Computed values

2H beta-GaSe, [11-20] axis strained uniaxially by +2%
functional: SCAN0
theoretical band gap: 2.6 eV
experiment: unstrained GaSe (P63/mmc): band gap = 2.0 eV

Fe6GaTl in P4/mmm, +1.5% biaxial strain in the (001) plane, other dimensions held
functional: DFT-PBEsol
theoretical band gap: 0.0 eV

C10H6O6 in C2/c, no. 15, at p = 3 GPa
functional: r²SCAN+D3(BJ)
theoretical band gap: 2.3 eV

LaLuAl2O6 in Imm2, no. 44
functional: PBE0@PBE
theoretical band gap: 7.1 eV

Co4Cu3 in I4/mmm, no. 139, [100] axis strained uniaxially by -3%
functional: PBEsol+DMFT
theoretical band gap: 0.0 eV

BaPtSi3 in I4mm, no. 107
functional: DFT-PBEsol
theoretical band gap: 0.0 eV
experiment: band gap = 0 eV (BaNiSn3 type, a metal, no gap)

α-GeSe in Pnma, no. 62, (001)-plane biaxial strain: +1.5%
functional: PBEsol0
theoretical band gap: 2.0 eV
experiment: unstrained GeSe (orthorhombic, Pnma): band gap = 1.16 eV

tetragonal Mo2B in I4/mcm, -0.5% biaxial strain in the (001) plane
functional: DFT-PBEsol
theoretical band gap: 0.0 eV
experiment: unstrained Mo2B (I4/mcm): band gap = 0 eV (a metal, no gap)

RbBeSb in P63/mmc, no. 194
functional: r²SCAN+D4
theoretical band gap: 0.9 eV

Ti2NiPt in Pmm2, no. 25, at p = 2 GPa
functional: hybrid DFT (HSE06)
theoretical band gap: 0.0 eV

Ba2CoSeO6 in Fm-3m, no. 225
functional: SCAN
theoretical band gap: 0.0 eV

Co5AgCu in I4mm, no. 107
functional: hybrid DFT (HSE06)
theoretical band gap: 0.0 eV

monoclinic BaBiO3 in C2/m, no. 12, [001] axis strained uniaxially by -1.5%
functional: hybrid DFT (HSE06)
theoretical band gap: 0.9 eV

HfSiC2 in P63mc
functional: GW (G₀W₀@PBEsol)
theoretical band gap: 1.5 eV

Ta8Ru3Cd in P4/mmm
functional: r²SCAN+SOC
theoretical band gap: 0.0 eV

In2Ga2BSb5 in R3m, no. 160
functional: DFT (LDA)
theoretical band gap: 0.0 eV

Cu3AgAl3 in R3
functional: hybrid DFT (HSE06)
theoretical band gap: 0.0 eV

ScGa2Sb3As6 in P3m1, no. 156
functional: r²SCAN-L
theoretical band gap: 0.0 eV

ZrSn3S7Te in P3m1, no. 156, uniaxial ε_[1-100] = +1.6%, ε⊥ = 0
functional: hybrid DFT (HSE06)
theoretical band gap: 0.0 eV

Sr2CuGaO3S in P4/nmm, +3.6% shear strain between [001] and [110]
functional: r²SCANh
theoretical band gap: 1.9 eV
experiment: unstrained Sr2CuGaO3S (P4/nmm): band gap = 2.43 eV (powder, diffuse reflectance)

Ti2TaMoC3 in P-1, no. 2, ordered P-1 structure with 60% unlike-atom pairs
functional: DFT (r2SCAN)
theoretical band gap: 0.0 eV

Cu2HfSe3 in C2/m, no. 12
functional: SOGGA
theoretical band gap: 0.6 eV

SrMg5Pb2O in Cm, no. 8
functional: rMS-RPBEl
theoretical band gap: 0.0 eV

SnHg2ZnTe4 in P-4m2, no. 115
functional: DFT (r2SCAN)
remark: doubtful: the gap is so narrow that the bands may be crossed or inverted
theoretical band gap: 0.1 eV

Na2H4InO4Br in P4/nmm, on the lattice of Na2H4InO4Cl
functional: evGW0@PBEsol
theoretical band gap: 6.1 eV

cubic K3AlF6, (001)-plane biaxial strain: +2%, cell clamped out of plane
functional: HSEsol
theoretical band gap: 8.2 eV

LuAsO4 in I41/a, no. 88, constrained to the LuVO4 lattice
functional: DFT-PBEsol
theoretical band gap: 3.4 eV

C22H8NiO6S12 in P21/c, no. 14
functional: DD-RSH-CAM
theoretical band gap: 1.1 eV

MgTi3N in Pm-3m, no. 221
functional: DFT (LDA)
theoretical band gap: 0.0 eV

orthorhombic Mo2C, (100)-plane biaxial strain: +0.5%
functional: HISS
theoretical band gap: 0.0 eV
experiment: unstrained Mo2C (Pbcn): band gap = 0 eV (a metal, no gap)

CuIn5 in P4/mmm, -1.5% biaxial strain in the (100) plane
functional: DFT-PBEsol
theoretical band gap: 0.0 eV

C4H5N2O3P in P21/c, no. 14, at p = 2 GPa
functional: HSE06+D3(BJ)
theoretical band gap: 3.8 eV